BEEF-vdW gives Mo₂WSSe₅ (Cm) (remark: doubtful) an average electron effective mass of 0.76 m0.

DD-r²SCANH predicts that K4InI3Br2 (C2/m) (+3% uniaxial strain along [010]) has a computed minimum direct band gap of 4.735 eV.

DFT (PBEsol) gives ZnPt₂TiLa (I4̄m2) (+2.25% (100) biaxial strain, out-of-plane dimension fixed) a minimum optical phonon frequency ω_min at the Γ point (imaginary modes negative) of 72.52 cm-1.

optB86b-vdW predicts that Ta2CrCo (I4/mmm) has a net magnetic moment μ of 0.26 μB per atom.

MACE-MPA-0 (machine-learned potential) predicts that HfGe3Zr4N2 (Fmmm) (remark: doubtful: it relaxed to a cell whose proportions differ from the given one's by over 8%) has a bulk modulus K of 110 GPa.

AM05 gives ScP2 (P6/mmm) a volume per atom of 16.1 A^3/atom.

r2SCAN meta-GGA predicts that In₅P₃AsSb (Cm) (+2.25% (001) biaxial strain, out-of-plane dimension fixed) (remark: without LO-TO splitting) has a highest Γ-point phonon frequency of 306 cm-1.

DFT (PBEsol) gives hexagonal beryllium nitride ((0001) biaxial strain, ε = +1.2%) a volume per atom of 6.9 A^3/atom. Experimentally, unstrained Be3N2 (Ia-3) has a volume of 6.75 Å³/atom (diffraction).